Calculated properties

brannerite-type manganese metavanadate
functional: r²SCAN
average volume per atom: 11.2 Å^3/atom
observed: volume 11.39 Å³/atom (diffraction)